LuNbO4 (space group P2/c) by SOGGA => relative permittivity εr (electronic contribution, averaged over directions) 5.138, directionally averaged long-wavelength refractive index 2.267
Ba3Sr3As4P2 (space group P-62m, #189) by r²SCAN => Debye characteristic temperature from elastic data 234.7 K
Sn6SiC (space group P3m1, #156), biaxially strained by +1.5% in the (0001) plane, cell otherwise fixed by GFN1-xTB (tight binding) => wavenumber of the lowest-lying optical phonon at the Brillouin zone centre (negative if imaginary) -37.84 1/cm
AlGeSb (space group R-3m, #166) by GGA-PBEsol => Debye characteristic temperature from elastic data 268.7 K
Fe8Co2SnGe (space group I4/mmm, #139) by HSEsol => magnetic moment 2.2 μ_B/atom
NbGa (space group P21/m, #11) by HISS => density of electronic states g(E) within roughly 0.4 eV on either side of the Fermi level 0.198 states/eV per atom
Mn2FeSn (space group F-43m) by HSE03 => magnetic moment 2.8 μ_B/atom; vs measured: Mn2FeSn (alloy, P63/mmc): saturation moment per atom 1.045 μB (5 K, neutron powder diffraction)
ordered Ba0.5Ca0.5F2 (space group Cmcm, #63) by r2SCAN+D3(BJ) (remark: doubtful: it includes the strain energy of another functional's geometry) => formation energy from the elements -4.1 eV per atom
LaAgCu4 (space group F-43m, #216) by r²SCAN => electron-phonon coupling strength λ 0.284, electron mean free path at 300 K 8.114 nm
Rh2PdAl3 (space group P4/mmm) by PET-OMAD-S (machine-learned potential) => formation energy from the elements -1.0 eV per atom
Sr2PdZn (space group R3m, #160) by r²SCAN => wavenumber of the lowest-lying optical phonon at the Brillouin zone centre (negative if imaginary) 69.36 1/cm
Cr3Ge (space group Pm-3n, #223), biaxial ε∥ = -1.5%, (111) plane by CHGNet 0.3.0 (machine-learned potential) => wavenumber of the lowest-lying optical phonon at the Brillouin zone centre (negative if imaginary) 83.04 1/cm
Zr2AuAg (space group Pmmm, #47), cell parameters taken from Zr2AuZn by HSE06 => computed band-gap energy 0.0 eV
TiAu4 (space group I4/m, #87), uniaxial [100] strain of +0.75% by r²SCAN => volume per atom 17 A^3/atom
Y3PdCu2 (space group P4/mmm, #123) by HSE12 => density of electronic states g(E) within roughly 0.2 eV on either side of the Fermi level 0.540 states/eV per atom
GeSi2 (space group I41/amd, #141) by GGA-PBEsol (remark: doubtful: two programs disagree under PBEsol) => c-axis lattice thermal conductivity at 300 K 41.62 W m-1 K-1, average κL at 300 K (isotopically pure) 64.51 W m-1 K-1
KIrS2 (space group R-3m, #166) by RPA@r2SCAN => formation energy from the elements -0.9 eV per atom
BaGeF4 (space group Amm2, #38) by PET-MAD-S 1.6 (machine-learned potential) => volume per atom 18 A^3/atom
Pt3Co (space group Pm-3m, #221) by r²SCAN => magnetic moment 0.8 μ_B/atom; vs measured: saturation moment per atom 0.7 μB
LaZnGa2 (space group R-3m, #166) by GGA-PBEsol => volume per atom 21 A^3/atom
PdCuSbO (space group P4/nmm, #129) by GGA-PBEsol => single-crystal elastic constant C33 89.82 GPa, single-crystal elastic constant C44 3.40 GPa, ν (Hill average) 0.439
CrB-type ZrAl by GGA-PBEsol (remark: without LO-TO splitting) => ω_max(Γ) 391 1/cm
Cs4Na4PoTe3 (space group I4mm, #107) by HSE06 => volumetric mass density 4.064 g/cm^3, mean NN distance 3.438 Å, lattice constant a 7.576 Å, lattice parameter c 17.30 Å, mean nearest-neighbour (NN) distance of polonium for a coordination number of 4 3.237 Å, mean nearest-neighbour (NN) distance of tellurium for a coordination number of 4 3.177 Å
Zr6WPt (space group I4/mmm, #139), cell parameters taken from Nb6WPt by r²SCAN => wavenumber of the lowest-lying optical phonon at the Brillouin zone centre (negative if imaginary) 80.20 1/cm